Calculated properties

[DFT-PBE] hexagonal In2Bi in P6/mmm: volume per atom = 29.6 Å³/atom
[PET-OMAD-S (machine-learned potential)] 2H-elemental silver (remark: without LO-TO splitting): highest optical phonon frequency at Γ = 171 cm⁻¹
[DFT-PBEsol] cubic Al3GaN4 in Pm-3m, at 9 GPa: volume per atom = 8.3 Å³/atom
[PET-OMAD-S (machine-learned potential)] trigonal Si2CGe in P3m1, (0001) biaxial strain, ε = +2%: volume per atom = 16.1 Å³/atom
[DFT-PBE] simple cubic germanium in Pm-3m: volume per atom = 19.9 Å³/atom [observed: Ge (Fd-3m): volume = 22.64 Å³/atom (298 K, diffraction)]
[DFT-PBE] monoclinic HfW2N3 in P2/m, at 5 GPa: maximum first-shell bond length around hafnium = 2.249 Å, volume change = -1.503 %
[DFT-PBEsol] trigonal InGaPAs in P3m1, (11-20) biaxial strain, ε = +0.5%: lattice constant a = 4.080 Å, c-axis length = 6.737 Å, density = 4.986 g cm⁻³, ⟨dNN⟩ = 2.436 Å, distance from arsenic to the closest atom in its first coordination shell = 2.484 Å, maximum first-shell bond length around arsenic = 2.644 Å
[SevenNet-0 (machine-learned potential)] Pt6Ge2Si in P-62m, +2% uniaxial strain along [1-100], other dimensions held: strain-induced change in total energy = 1.236 meV per atom, uniaxial normal stress (compression negative) = 2.436 GPa
[DFT (LDA)] monoclinic AgCu5Sn2 in Pm, +2.4% uniaxial strain parallel to [001]: volume per atom = 14.2 Å³/atom
[DFT (LDA)] rhombohedral Cd2STe in R3m: volume per atom = 28.3 Å³/atom
[AM05] orthorhombic TaAg in Cmmm: density of states within about 0.2 eV of the Fermi energy = 0.640 states/eV per atom, mean Fermi velocity ⟨vF⟩ = 5.848 10⁵ m/s
[mBJ] CsAgF2 in P4/mmm: hole effective mass (harmonic mean over directions) = 2.551 m0
[hybrid DFT (HSE06)] orthorhombic GeTiO4 in Cmmm: calculated energy gap = 2.83 eV
[WC] KNb4O5F in P4/mmm: density of states within about 0.4 eV of the Fermi energy = 0.238 states/eV per atom
[DFT-PBEsol] CuRh2O4 in Fd-3m, -1.5% uniaxial strain along [110] (remark: doubtful): density of states within about 0.4 eV of the Fermi energy = 0.640 states/eV per atom, electron spin polarization in an energy window around EF = -27.33 %, uniaxial normal stress (compression negative) = -1.090 GPa
[DFT (r2SCAN)] orthorhombic HfTiV2Si4 in Pmmm: calculated energy gap = 0.00 eV